{"formula": "Rb2AcLaSe4", "sg": "P2/m", "xc": "r²SCAN", "hole mass (harmonic mean over directions) [m_e]": 0.671}
{"formula": "La6MoO12", "sg": "R-3", "case": "+0.75% biaxial strain in the (10-10) plane", "xc": "optB88-vdW", "calculated smallest direct gap [eV]": 2.502}
{"formula": "InO6Sr2Ta", "sg": "Fm-3m", "xc": "PET-OMat-S (machine-learned potential)", "lowest optical phonon at the zone centre (negative if imaginary) [cm⁻¹]": -163.6}
{"formula": "BaLi2Sb2Sr", "sg": "P-3m1", "xc": "HSEsol+SOC", "mean electron effective mass [electron masses]": 0.36}
{"formula": "MoNb4W", "sg": "P-3m1", "xc": "HSE", "remark": "without LO-TO splitting", "highest zone-center phonon frequency [cm⁻¹]": 252}
{"formula": "BaHgSb2Sr", "sg": "Cmc21", "xc": "MS-B86bl", "remark": "doubtful: the gap is so narrow that the bands may be inverted", "mean electron effective mass [electron masses]": 0.09}
{"formula": "Ag4TiY", "sg": "Cmmm", "xc": "PBEsol+DMFT", "calculated band gap [eV]": 0.00}
{"formula": "argutite (GeO2)", "case": "+1.8% shear strain between [001] and [100]", "xc": "MACE-MPA-0 (machine-learned potential)", "remark": "without LO-TO splitting", "highest zone-center phonon frequency [cm⁻¹]": 775, "experimental value": "unstrained GeO2 (rutile-type, P42/mnm): highest zone-centre phonon 873 cm⁻¹ (300 K, micro-Raman spectroscopy)"}
{"formula": "AsSc2Se", "sg": "R-3m", "xc": "GGA-PBEsol", "resistivity times mean free path, ρλ (mean over directions) [10⁻¹⁶ Ω m²]": 14.31, "resistivity times mean free path, ρλ (in the basal plane) [10⁻¹⁶ Ω m²]": 13.46, "resistivity times mean free path, ρλ (along c) [10⁻¹⁶ Ω m²]": 16.39, "Poisson's ratio (Hill average)": 0.238, "longitudinal speed of sound in a polycrystal [km/s]": 5.691, "transverse speed of sound in a polycrystal [km/s]": 3.337}
{"formula": "Hf2P6Sc3Zr", "sg": "C2/m", "xc": "MACE-MPA-0 (machine-learned potential)", "volume [Å³ per atom]": 18.1}
{"formula": "Al2AsSb", "sg": "I-42d", "xc": "GGA-PBEsol", "elastic Debye temperature [K]": 323.8}
{"formula": "BaF6V", "sg": "R-3m", "xc": "GGA-PBEsol", "remark": "doubtful: the cell is unstable against strain in DFT", "elastic constant C11 [GPa]": 39.53, "elastic constant C12 [GPa]": 96.49, "elastic constant C13 [GPa]": 32.29, "elastic constant C33 [GPa]": 109.8, "elastic constant C44 [GPa]": -26.55}
{"formula": "W2IrCu", "sg": "Cmmm", "xc": "r²SCAN", "remark": "doubtful", "mean Fermi velocity [10⁵ m/s]": 4.735}
{"formula": "AuLaS3Sr", "sg": "Cmcm", "case": "on the lattice of SrYAuS3", "xc": "DD-r2SCANH+SOC", "calculated band gap [eV]": 2.76}
{"formula": "LiScSn2O6", "sg": "R3", "case": "-1.2% uniaxial strain along [0001]", "xc": "r²SCAN", "volume [Å³ per atom]": 11.4}
{"formula": "As2Mg", "sg": "I4122", "xc": "r²SCAN", "hole mass (harmonic mean over directions) [m_e]": 0.327}
{"formula": "Se2Te", "sg": "P41212", "xc": "OFR2", "volume [Å³ per atom]": 30.0}
{"formula": "LiTaTi2", "sg": "P4/mmm", "xc": "PET-OMat-S (machine-learned potential)", "lowest optical phonon at the zone centre (negative if imaginary) [cm⁻¹]": 159.5}
{"formula": "Rb2Ga2SiGe", "sg": "P-6m2", "xc": "MACE-MPA-0 (machine-learned potential)", "remark": "without LO-TO splitting", "highest zone-center phonon frequency [cm⁻¹]": 289}
{"formula": "BCl2O3RbZn2", "sg": "R32", "xc": "r²SCAN", "volume [Å³ per atom]": 21.7}
{"formula": "MoN4Ti2V", "sg": "P3m1", "xc": "MACE-MPA-0 (machine-learned potential)", "volume [Å³ per atom]": 9.6}
{"formula": "Cs2F6NaRh", "sg": "Fm-3m", "case": "+4.5% biaxial strain in the (001) plane", "xc": "GGA-PBEsol", "energy relative to the unstrained cell [meV/atom]": 11.78, "mean in-plane stress, positive in tension [GPa]": 2.304}
{"formula": "TiNb2Al2", "sg": "P4/mbm", "xc": "GGA-PBEsol", "bulk modulus [GPa]": 150}
{"formula": "Pt2RhZn", "sg": "Cmmm", "case": "-3% biaxial strain in the (001) plane", "xc": "OFR2", "density of states within about 0.2 eV of the Fermi level [states/eV per atom]": 0.785, "mean Fermi velocity [10⁵ m/s]": 4.813, "energy relative to the unstrained cell [meV/atom]": 35.70, "mean in-plane stress, positive in tension [GPa]": -12.73}
{"formula": "Ge4SiTi3", "sg": "Amm2", "case": "on the lattice of Sn3SiGe4", "xc": "N12", "density of states within about 0.2 eV of the Fermi level [states/eV per atom]": 0.950}
{"formula": "HfMo4Ta", "sg": "P-3m1", "xc": "GGA-PBEsol", "bulk modulus [GPa]": 226}
{"formula": "AgRu2", "sg": "P63/mmc", "xc": "HSEsol", "calculated band gap [eV]": 0.00}
{"formula": "BaAg4La", "sg": "F-43m", "xc": "r²SCAN", "density of states within about 0.2 eV of the Fermi level [states/eV per atom]": 0.861, "Drude plasma energy (mean over directions) [eV]": 3.160, "resistivity times mean free path, ρλ (mean over directions) [10⁻¹⁶ Ω m²]": 17.29}
{"formula": "Au4PdSn", "sg": "C2/m", "xc": "WC", "density of states within about 0.2 eV of the Fermi level [states/eV per atom]": 0.352}
{"formula": "CsVOBrCl3", "sg": "P1", "case": "+1% biaxial strain in the (100) plane", "xc": "r²SCAN", "energy relative to the unstrained cell [meV/atom]": 0.224, "mean in-plane stress, positive in tension [GPa]": 0.125}
{"formula": "Sc4BiSb3Te4", "sg": "I4mm", "xc": "r2SCAN+SOC", "volume [Å³ per atom]": 28.0}
{"formula": "MoPt2Ta4W", "sg": "Amm2", "xc": "r²SCAN", "volume [Å³ per atom]": 16.8}